Simulation summary

NaSbF6 [R-3] by HSE06 hybrid DFT -> calculated smallest direct band-gap energy E_g,dir 7.81 eV
CaCr3O4 [Pm-3n] by r2SCAN+U -> calculated smallest direct band-gap energy E_g,dir 1.76 eV
orthorhombic perovskite strontium hafnate [Pnma] by HSE06 hybrid DFT -> calculated smallest direct band-gap energy E_g,dir 5.86 eV, calculated E_g^SOC 5.75 eV [measured: SrHfO3 (Pnma): band gap = 6.1 eV (film, spectroscopic ellipsometry)]
CdTe (cadmium telluride) [P-3m1] by r2SCAN+rVV10 -> calculated smallest direct band-gap energy E_g,dir 1.17 eV [measured: CdTe (F-43m): band gap = 1.44 eV]
alpha-quartz GeO2 [P3121] by HSE06 hybrid DFT -> calculated smallest direct band-gap energy E_g,dir 5.53 eV [measured: band gap = 6.6 eV (hexagonal, quartz type)]
K12Ga5Ge7H41 [Pm] by HSE06 hybrid DFT -> calculated smallest direct band-gap energy E_g,dir 3.97 eV
BaLaCu2O4 [Cmmm] by HSE06 hybrid DFT -> calculated smallest direct band-gap energy E_g,dir 2.99 eV, density 6.20 g/cm3, E_compound − E_competing phases 33 meV atom⁻¹
Be15SiB2C6 [Pmmn] by HSE06 hybrid DFT -> calculated smallest direct band-gap energy E_g,dir 0.74 eV
Sb2SiS5 [P1] by r2SCAN+rVV10 -> calculated smallest direct band-gap energy E_g,dir 1.64 eV
Cs3LiAg2Bi2 [C2/m] by HSE06 hybrid DFT -> calculated smallest direct band-gap energy E_g,dir 1.79 eV, calculated E_g^SOC 1.24 eV
Ba2HF3 [Pn-3m] by HSE06 hybrid DFT -> calculated smallest direct band-gap energy E_g,dir 4.41 eV
Na2LiTi3H3F18 [P1] by r2SCAN meta-GGA -> calculated smallest direct band-gap energy E_g,dir 5.01 eV